Simulation summary

* In2Al3P2As3 (space group R3m), at 8 GPa: DFT-r2SCAN average volume per atom 22 Å³/atom
* CuSbCl₄ (space group #12): DFT (LDA) average volume per atom 23 Å³/atom
* LaSi₂NbO₈ (space group #119): MACE-MPA-0 (machine-learned potential) average volume per atom 12 Å³/atom
* Ga₃PO₇ (space group #160), (0001)-plane biaxial strain: +3%: DFT-PBE average volume per atom 12 Å³/atom [experimental value: unstrained Ga3PO7 (R3m): volume = 10.98 Å³/atom (293 K, diffraction)]
* BiSbSe₃ (space group #160), (0001)-plane biaxial strain: -0.5%: rVV10 average volume per atom 29 Å³/atom
* matlockite (PbFCl) (space group P4/nmm): DFT-PBEsol average volume per atom 20 Å³/atom [experimental value: volume = 20.40 Å³/atom (diffraction)]
* ZrSnSe₄ (space group #10), under an applied pressure of 4 GPa: PBE+D3(BJ) average volume per atom 23 Å³/atom
* SrC2N2S2 (space group C2/c), -1% biaxial strain in the (001) plane: DFT-PBEsol average volume per atom 18 Å³/atom [experimental value: unstrained SrC2N2S2 (C2/c): volume = 19.12 Å³/atom (diffraction)]
* In2PAs (space group Pm): SevenNet-l3i5 (machine-learned potential) average volume per atom 28 Å³/atom
* Cu₃TaAs₂I₂ (space group #35): DFT-r2SCAN average volume per atom 26 Å³/atom
* alpha-quartz silica, (0001)-plane biaxial strain: +1%: Tersoff (force field) average volume per atom 14 Å³/atom [experimental value: unstrained SiO2 (P3221): volume = 12.56 Å³/atom (298 K, diffraction)]
* BIn3As4 (space group Amm2): DFT-PBEsol average volume per atom 24 Å³/atom
* Bi₂V₄O₁₁ (space group #12): PBE+U average volume per atom 12 Å³/atom
* Ga₄SeS₃ (space group #156), under an applied pressure of 1 GPa: PBE+D3(BJ) average volume per atom 22 Å³/atom
* rhombohedral germanium telluride, under an applied pressure of 3 GPa: MACE-MPA-0 (machine-learned potential) (remark: doubtful) average volume per atom 26 Å³/atom [experimental value: GeTe (Fm-3m) at ambient pressure: volume = 27.16 Å³/atom (diffraction)]
* Hf2ZrSn3N8 (space group P1): DFT-PBEsol average volume per atom 15 Å³/atom